{"formula": "Se", "sg": "#152", "xc": "GGA-PBEsol", "calculated lowest direct bandgap [eV]": 0.458, "lab value": "smallest direct gap = 1.95 eV (at an unstated temperature)"}
{"formula": "Al4N3P", "sg": "#187", "xc": "PBE+D3(BJ)", "conduction-band effective mass [mₑ]": 0.20}
{"formula": "NaNdS2", "sg": "#166", "case": "ε_biax = +1% in the (0001) plane", "xc": "r2SCAN0+D4", "highest spin moment of any atom [μ_B]": 2.991}
{"formula": "ordered ZnS0.5Se0.5", "sg": "#160", "xc": "GGA-PBE", "volume [Å3/atom]": 22.3}
{"formula": "Hf2WGeO8", "sg": "#3", "xc": "r2SCAN meta-GGA", "calculated lowest direct bandgap [eV]": 1.166}
{"formula": "Cs2PdF6", "sg": "#225", "case": "under uniaxial strain of -1% in the [111] direction", "xc": "GGA-PBE", "calculated lowest direct bandgap [eV]": 2.358}
{"formula": "BaAl2ZrO6", "sg": "#155", "case": "external pressure of 4 GPa", "xc": "PET-OMAD-S (machine-learned potential)", "volume [Å3/atom]": 10.6}
{"formula": "Zr2CSi", "sg": "#59", "xc": "DFT-LDA", "remark": "doubtful: it includes the strain energy of another functional's geometry", "E_form [eV atom⁻¹]": -0.73}